When AlPS4 (I-4) is calculated with DFT (PBEsol), the effective mass of electrons is 0.72 mₑ.

When CdCl2 (R-3m) (+1.2% biaxial strain in the (0001) plane) is calculated with PBE+D3(BJ) (remark: without LO-TO splitting), the maximum zone-center phonon frequency (no LO-TO splitting) is 222 1/cm.

We ran DFT-LDA on AlH3 (R-3c) ((10-10)-plane biaxial strain: -1%) and found that its V/N is 7.6 A^3/atom. Experimentally, unstrained AlH3 (Pnnm) has a volume of 9.52 Å³/atom (293 K, diffraction).

When CdPb2S2Se (I4/mmm) (with the lattice vectors of MgPb2S2Se) is calculated with DFT (PBEsol), the electronic density of states near the Fermi level (within about 0.2 eV) is 0.032 states/eV per atom.

We ran DFT (PBE) on hexagonal WN (P-6m2) and found that its electronic density of states near the Fermi level (within about 0.2 eV) is 0.522 states/eV per atom, its average vF is 6.948 10⁵ m/s, its G_VRH is 161.9 GPa, its polycrystalline Young's modulus (Hill) is 424.8 GPa, its elastic tensor component C11 is 637.7 GPa and its elastic tensor component C12 is 194.8 GPa. In experiments on WN (phase not stated), the Young's modulus is 390 GPa (single crystal).

When LiRuGa2 (Fm-3m) is calculated with DFT (PBEsol), the elastic tensor component C44 is 95.37 GPa and the Poisson's ratio νH in the Hill approximation is 0.337.

When Li2CaGeO4 (I-42m) is calculated with r2SCAN meta-GGA, the V/N is 10.8 A^3/atom. Experiment gives it a volume of 10.89 Å³/atom (diffraction).

We ran DFT (PBEsol) on tetragonal Pt2Si (+1% biaxial strain parallel to (001), zero out-of-plane strain) and found that its electronic density of states near the Fermi level (within about 0.2 eV) is 0.265 states/eV per atom, its average vF is 9.972 10⁵ m/s, its free-carrier plasma energy averaged over all directions is 7.157 eV, its free-carrier plasma energy in the ab plane is 6.005 eV, its bare c-axis plasma frequency ωp,c is 9.031 eV and its bulk resistivity × MFP, directional mean is 10.74 10⁻¹⁶ Ω m².